We ran r2SCAN+SOC on the vanadium zirconium titanium silicide VZrTi2Si8 (Amm2, No. 38) (remark: doubtful: it includes the strain energy of another functional's geometry) and found that its formation energy is -0.48 eV per atom.

Measurements on ZrO2 (P42/nmc) at ambient pressure find a volume of 11.13 Å³/atom (diffraction). When tetragonal ZrO2 (pressurized to 8 GPa) is calculated with PET-MAD-S 1.6 (machine-learned potential), the volume is 10.8 Å³ per atom.

When RuIrGeSi (P4mm, No. 99) is calculated with DFT (PBE), the density of states within about 0.2 eV of the Fermi level is 0.499 states/eV per atom and the mean Fermi velocity is 4.729 10⁵ m/s.

When the titanium nickel silicide Ti3NiSi4 (Pm, No. 6) ((001) plane strained biaxially by +2%, remaining dimensions unchanged) is calculated with DFT (PBE), the calculated band gap is 0.00 eV.

When SiSn (P63mc) is calculated with DFT-LDA, the energy relative to the Pmm2 structure is 6.04 meV/atom.

We ran PW91 on CSiO4 (F-43m) and found that its mean electron effective mass is 0.64 electron masses.

When a nanosheet of ordered AlSe0.5S0.5 is calculated with DFT (PBEsol) (remark: without LO-TO splitting), the highest zone-center phonon frequency is 474 cm⁻¹.

When unstrained ZrSiO4 (amorphous) is measured, the band gap is 6.0 eV. When ZrSiO4 (P21212, No. 18) (in the unit cell of GeSiO4) is calculated with HSE06@PBE, the calculated band gap is 5.18 eV.

We ran GFN1-xTB (tight binding) on ordered Sn0.125Si0.875 (R3, No. 146) ((11-20) biaxial strain, ε = -4.5%) and found that its volume is 19.5 Å³ per atom.

In the lab, unstrained In2O3 (R-3c) shows a volume of 12.61 Å³/atom (diffraction). We ran r2SCAN meta-GGA on the indium oxide In2O3 (P3121, No. 152) ((11-20) biaxial strain, ε = +0.5%) and found that its volume is 12.3 Å³ per atom.

When intermetallic NiCuAl4 (P4/mmm, No. 123) (in the unit cell of AgCuAl4) is calculated with DFT (PBEsol), the density of states within about 0.2 eV of the Fermi level is 0.386 states/eV per atom.

We ran PET-OMat-S (machine-learned potential) on a nanosheet of copper bromide CuBr (remark: without LO-TO splitting) and found that its highest zone-center phonon frequency is 170 cm⁻¹.